Calculations on rhombohedral BaO$_{6}$Pb$_{2}$W (R3) with r²SCANh yield a calculated energy band gap of 3.46 eV.
With r²SCAN+rVV10, we obtain for K2CeAg2S4 (C2/m) a calculated energy band gap of 0.55 eV.
With HSE06, we obtain for orthorhombic Mn$_{2}$O$_{4}$Si (Fddd) a calculated energy band gap of 3.64 eV.
With r2SCAN, we obtain for Mg3FeAl9Si5 (P-62m) a calculated energy band gap of 0.00 eV.
Calculations on orthorhombic GeNiSc$_{2}$ (Pmn2$_{1}$) with PBE yield a calculated energy band gap of 0.00 eV.
With r²SCAN+D4, we obtain for GaI3 (I-42m) a calculated energy band gap of 2.67 eV.
With HSE06, we obtain for tetragonal BiClO$_{2}$Pb (I4mm) a calculated energy band gap of 2.80 eV. In experiments on BiClO2Pb (alloy, I4/mmm), the band gap is 2.55 eV (optical absorption edge).
With r²SCAN+rVV10, we obtain for triclinic Cl$_{2}$F$_{4}$O$_{2}$ (P1) a calculated energy band gap of 3.17 eV.
Calculations on orthorhombic HSbSrZn (Pmn2$_{1}$) with HSE06 yield a calculated energy band gap of 1.70 eV.
With DD-r²SCANH with spin-orbit coupling, we obtain for CsNaF2 (P4/nmm) a calculated energy band gap of 10.96 eV.
Calculations on triclinic Cl$_{9}$Lu$_{2}$Na$_{3}$ (P1) with HSE06 yield a calculated energy band gap of 6.68 eV.
Calculations on triclinic Co$_{4}$F$_{15}$ (P1) with r²SCAN+U yield a calculated energy band gap of 0.63 eV.